{"formula": "CdCu2GeS2Se2", "sg": "#42", "xc": "PET-OMAD-S (machine-learned potential)", "Hill-averaged shear modulus G_H [GPa]": 24.10, "Young's modulus (Voigt–Reuss–Hill average) [GPa]": 64.79, "Hill-averaged Poisson ratio": 0.344, "isotropic aggregate V_P [km/s]": 4.373, "shear sound speed (polycrystalline) [km/s]": 2.131, "Debye temperature Θ_D from the average sound velocity [K]": 258.8}
{"formula": "PbSrTl2Br6", "sg": "#146", "xc": "SevenNet-l3i5 (machine-learned potential)", "formation energy [eV per atom]": -1.36}
{"formula": "HfZnO3", "sg": "#161", "xc": "DFT (LDA)", "formation energy [eV per atom]": -3.15}
{"formula": "AuPd2Sc", "sg": "#123", "xc": "rVV10", "formation energy [eV per atom]": -0.82}
{"formula": "PN2Br5", "sg": "#1", "xc": "DFT (LDA)", "calculated electronic band gap [eV]": 1.46}
{"formula": "Zn2Mg2Hg3Se7", "sg": "#1", "xc": "DFT-HSE06", "mean separation ⟨d⟩ between magnesium and its 4 closest neighbors [Å]": 2.578}
{"formula": "Ga2Rh", "sg": "#140", "xc": "DFT-r2SCAN", "remark": "doubtful", "incompressibility [GPa]": 134}
{"formula": "Al2InPAs2", "sg": "#119", "case": "-2% axial strain in the [110] direction", "xc": "DFT-PBEsol", "strain energy [meV per atom]": 1.929, "uniaxial normal stress (compression negative) [GPa]": -1.265}
{"formula": "β-Ni4Mo", "case": "biaxial ε_∥ = +3%, (001) plane", "xc": "AM05", "calculated electronic band gap [eV]": 0.00, "lab value": "unstrained Ni4Mo (I4/m): band gap = 0 eV (metallic, no gap)"}
{"formula": "In4Sn4BiSb3", "sg": "P-43m", "xc": "DFT-PBEsol", "Γ-point frequency of the computational cell's topmost phonon branch [cm^-1]": 112.5}
{"formula": "LiFeZr2O6", "sg": "R3", "xc": "MACE-MPA-0 (machine-learned potential)", "remark": "without LO-TO splitting", "maximum zone-center phonon frequency (no LO-TO splitting) [cm^-1]": 656}
{"formula": "Al7PAs4Sb2", "sg": "#160", "xc": "DFT-r2SCAN", "ρ [g/cm³]": 3.723, "⟨d_NN⟩ [Å]": 2.470, "lattice parameter a [Å]": 4.093, "average distance from the Al site to its 4 nearest neighbors [Å]": 2.511}
{"formula": "TaInO4", "sg": "#12", "xc": "DFT-HSE06", "cell volume per atom [Å3/atom]": 14.2, "lab value": "TaInO4 (P2/c): volume = 11.98 Å³/atom (diffraction)"}
{"formula": "Ni5V", "sg": "#65", "xc": "DFT-r2SCAN", "ρ [g/cm³]": 8.905, "⟨d_NN⟩ [Å]": 2.446, "lattice parameter a [Å]": 3.497, "unit-cell edge length b [Å]": 10.40, "lattice parameter c [Å]": 3.531, "average distance from the Ni site to its 12 nearest neighbors [Å]": 2.476}
{"formula": "CaMnSi2O6", "sg": "R-3", "xc": "LC-ωPBE", "cell volume per atom [Å3/atom]": 12.7, "lab value": "CaMnSi2O6 (C2/c): volume = 11.48 Å³/atom (diffraction)"}
{"formula": "InMg2", "sg": "#71", "xc": "DFT-HSE06", "formation energy [eV per atom]": -0.10}
{"formula": "TaAlO4", "sg": "#109", "xc": "evGW0@r2SCAN", "calculated min. direct gap [eV]": 4.863}
{"formula": "TiZrS6", "sg": "#6", "xc": "HSE06+D3(BJ)", "calculated min. direct gap [eV]": 1.475}
{"formula": "BaAgZn2Ga", "sg": "Imm2", "case": "at 2 GPa", "xc": "HSEsol+SOC", "density of states within about 0.2 eV of the Fermi energy [states/eV per atom]": 0.349}
{"formula": "TiZrBa2N4", "sg": "#82", "xc": "DFT-PBEsol", "formation energy [eV per atom]": -1.32}
{"formula": "CsRbH4N2", "sg": "Pm", "case": "+3% biaxial strain in the (001) plane", "xc": "DFT-r2SCAN", "distance from H to its farthest first-shell neighbor [Å]": 1.025, "strain perpendicular to the (001) plane [%]": -1.889}
{"formula": "SrNiSi", "sg": "P4/nmm", "xc": "DFT-r2SCAN", "ρ(300 K) [μΩ cm]": 23.5}
{"formula": "HfSc2MgO6", "sg": "#146", "xc": "DFT-r2SCAN", "cell volume per atom [Å3/atom]": 11.6}
{"formula": "Si3CGe2", "sg": "#119", "case": "-1.2% axial strain in the [110] direction", "xc": "GFN1-xTB (tight binding)", "cell volume per atom [Å3/atom]": 18.3}
{"formula": "GaZnCoIr", "sg": "#216", "xc": "MS-PBEl", "formation energy [eV per atom]": -0.27}
{"formula": "Hf3SnO8", "sg": "P2", "xc": "DFT-PBEsol", "formation energy [eV per atom]": -3.07}
{"formula": "TaLa2NaO6", "sg": "#14", "case": "biaxial ε_∥ = -0.8%, (010) plane", "xc": "DFT-HSE06", "calculated electronic band gap [eV]": 5.70}
{"formula": "CaLiRbSe2", "sg": "#119", "xc": "DFT-PBEsol", "remark": "without LO-TO splitting", "maximum zone-center phonon frequency (no LO-TO splitting) [cm^-1]": 317}
{"formula": "SnMoTi2", "sg": "#40", "xc": "DFT-r2SCAN", "ρ [g/cm³]": 7.492, "⟨d_NN⟩ [Å]": 2.619, "lattice parameter a [Å]": 5.209, "unit-cell edge length b [Å]": 7.198, "lattice parameter c [Å]": 7.338, "average distance from the Mo site to its 14 nearest neighbors [Å]": 2.998}
{"formula": "TiCs2TeO6", "sg": "#225", "xc": "DFT-PBEsol", "formation energy [eV per atom]": -1.71}
{"formula": "CrNb2Ti", "sg": "#123", "xc": "MACE-MPA-0 (machine-learned potential)", "remark": "doubtful: the cell is unstable against strain in DFT", "Hill-averaged shear modulus G_H [GPa]": 17.15, "Young's modulus (Voigt–Reuss–Hill average) [GPa]": 49.59, "elastic stiffness c11 [GPa]": 258.1, "elastic stiffness c12 [GPa]": 109.2, "elastic stiffness c13 [GPa]": 106.5, "elastic stiffness c33 [GPa]": 210.6}
{"formula": "2H-TaSe2", "sg": "P63/mmc", "case": "-0.8% uniaxial strain along [1-100]", "xc": "rVV10", "density of states within about 0.2 eV of the Fermi energy [states/eV per atom]": 0.862, "strain energy [meV per atom]": 0.565, "uniaxial normal stress (compression negative) [GPa]": -1.007}